SnGeTiO6 (P312) was studied in MACE-MPA-0+D3(BJ) (machine-learned potential), where its elastic stiffness coefficient c44 equals 113.7 GPa, its Poisson's ratio (Hill) equals 0.275, its longitudinal sound velocity vl (polycrystalline) equals 7.541 km/s, its polycrystalline shear wave velocity equals 4.200 km/s and its Debye temperature (elastic) equals 632.9 K.
ZrTe2S6 (C2/m) was studied in DFT (LDA) (remark: doubtful: it includes the strain energy of another functional's geometry), where its heat of formation equals -0.59 eV/atom.
B1 In4 Sb5 (R3m) was studied in DFT (PBEsol) (remark: without LO-TO splitting), where its highest optical phonon frequency at Γ equals 520 cm^-1.
CaLaPdZn2 (Imm2) was studied in SevenNet-l3i5 (machine-learned potential), where its mean atomic volume equals 23.1 Å3/atom.
CoCuAl4 (R-3m) (on the lattice of PtCuAl4) was studied in revTPSS, where its D(E) averaged from about 0.2 eV below to about 0.2 eV above EF equals 0.505 states/eV per atom.
Within rVV10, Pd3TeS5 (Cm) is found to have a bulk modulus of 43 GPa.
As2 Sn1 Zn1 (R3m) was studied in DFT (PBEsol), where its D(E) averaged from about 0.2 eV below to about 0.2 eV above EF equals 0.071 states/eV per atom.
Hg6 S1 Se2 Te3 (Pm) was studied in DFT (PBEsol), where its bulk modulus equals 46 GPa.
Ba3SrAsSe2I (Pm) was studied in WC (remark: doubtful: it includes the strain energy of another functional's geometry), where its mixing energy relative to Ba4AsSe2I and Sr4AsSe2I in the P2/m structure equals 10.67 meV per atom.
Co5 Mn1 Ni2 (I4/mmm) (same cell size and shape as MnCo5Pt2) was studied in AM05, where its magnetization M equals 1.64 μB/atom.
Within hybrid DFT (HSE06), O3 S3 Sc4 (C2) is found to have a mean atomic volume of 17.1 Å3/atom.
When SiP (Cmc21) is measured, the band gap is 1.71 eV. Within evGW0@PBEsol, SiP (R-3m) is found to have a calculated Eg^dir of 2.719 eV.